Calculated properties

crystal & symmetry & system & functional & remark & E_vac − E_VBM [eV] & measured \\
\hline
LaSO & Cmce & (110) surface, 5.4 Å film & DFT-PBE & - & 4.1 & - \\
alpha-cristobalite SiO2 & P43212 & (001) surface, 8.6 Å film & PBE+D3 & - & 7.8 & SiO2 (amorphous): ionisation energy = 9.4 eV \\
Bi2OS2 & P4/nmm & sheet, 1 layer & HSE06@PBE & - & 5.2 & - \\
trigonal CdZnTe2(11-20) surface & P3m1, no. 156 & 6.6-Å-thick slab & PBE0@PBE & - & 6.3 & - \\
trigonal zinc silicon nitride(11-20) surface & P3m1, no. 156 & 6.1-Å-thick slab & DFT-PBE & - & 5.4 & - \\
zinc-blende cadmium sulfide(110) surface & - & 6.2-Å-thick slab & DFT (LDA) & - & 6.1 & CdS (phase not stated): ionisation energy = 6.7 eV (single crystal, (110) face, 1x1 surface) \\
alpha-platinum dioxide & P63mc, no. 186 & two-dimensional (2D) nanosheet, thickness 1 layer & vdW-DF-cx & - & 7.1 & - \\
wurtzite AlN & P63mc & (10-10) surface, 5.4 Å film & DFT-PBE & - & 5.6 & AlN (P63mc): ionisation energy = 9.5 eV (air-exposed epitaxial film, unchanged after sputter and anneal, synchrotron ARUPS) \\
wolframite-type ScTaO4 & P2/c & (010) surface, 11.4 Å film & HSEsol & - & 8.2 & - \\
orthorhombic Pb2TeSe(110) surface & Pmc21, no. 26 & 6.4-Å-thick slab & DFT (LDA) & - & 4.8 & - \\
monoclinic Hf3ZrSe8 & P2/m, no. 10 & two-dimensional (2D) nanosheet, N = 2 layers & DFT-PBE & - & 5.4 & - \\
4H-tin disulfide & P63mc, no. 186 & two-dimensional (2D) nanosheet, N = 2 layers & PBE+D3(BJ) & - & 6.7 & SnS2 (P-3m1): ionisation energy = 6.44 eV (single crystal, 300 K, slight surface contamination, possible band bending, XPS) \\
monoclinic H4CdZnO4 & P2/m, no. 10 & two-dimensional (2D) nanosheet, thickness 1 layer & HSE06@PBE & - & 5.5 & - \\
3R-tungsten disulfide & R3m, no. 160 & two-dimensional (2D) nanosheet, thickness 1 layer & rev-vdW-DF2 & - & 5.9 & WS2 (R3m): ionisation energy = 5.74 eV (film, 1 layer) \\
monoclinic GeSiO4(010) surface & P21/c, no. 14 & 8.7-Å-thick slab & DFT-r2SCAN & - & 8.9 & - \\
trigonal SnSSe & P3m1, no. 156 & two-dimensional (2D) nanosheet, N = 3 layers & PBE0@PBE & doubtful & 7.1 & - \\
rock-salt tin telluride(001) surface & - & 9.4-Å-thick slab & DFT (LDA) & - & 4.4 & - \\
1T-platinum disulfide & P-3m1, no. 164 & two-dimensional (2D) nanosheet, N = 2 layers & HSE06@PBE & - & 6.2 & - \\
β-germanium nitride(0001) surface & - & 7.8-Å-thick slab & DFT-PBEsol & - & 6.0 & - \\
trigonal Sn3SSeTe(11-20) surface & P3m1, no. 156 & 6.4-Å-thick slab & DFT-PBEsol & - & 4.3 & - \\
orthorhombic bismuth selenochloride(010) surface & Pnma, no. 62 & 6.2-Å-thick slab & DFT-PBE & - & 5.8 & - \\
Ga6Te3Se2S & - & two-dimensional (2D) nanosheet & HSE06@PBE & doubtful & 5.3 & - \\
rock-salt ZnO & Fm-3m & (001) surface, 4.3 Å film & HSE06@PBE & - & 6.6 & ZnO (P63mc): ionisation energy = 7.47 eV \\
rhombohedral Bi2Se3 & R-3m & sheet, 1 layer & PBE+D3 & - & 5.9 & - \\
orthorhombic silver selenide(100) surface & Cmcm, no. 63 & 4.6-Å-thick slab & DFT-PBEsol & - & 5.5 & - \\
thortveitite-type In2Ge2O7 & C2/m & (110) surface, 15.9 Å film & DFT-PBE & - & 7.4 & - \\
Bi2O2BrCl & Imma & sheet, 1 layer & PBE+D3(BJ) & - & 7.3 & - \\
monoclinic scandium aluminate(100) surface & C2/m, no. 12 & 18.5-Å-thick slab & DFT-PBEsol & - & 6.5 & - \\
WSeTe & - & sheet & DFT (LDA) & doubtful & 4.9 & - \\
orthorhombic Cs3BrI2(100) surface & Cmmm, no. 65 & 15.7-Å-thick slab & PBE+D3(BJ) & - & 4.5 & - \\
hexagonal MgZnSe2(10-10) surface & P63mc, no. 186 & 3.6-Å-thick slab & DFT-HSE06 & - & 6.6 & - \\
rhombohedral SiGe(11-20) surface & R-3m, no. 166 & hydrogen-terminated film, 9.9 Å thick & DFT-HSE06 & - & 5.0 & - \\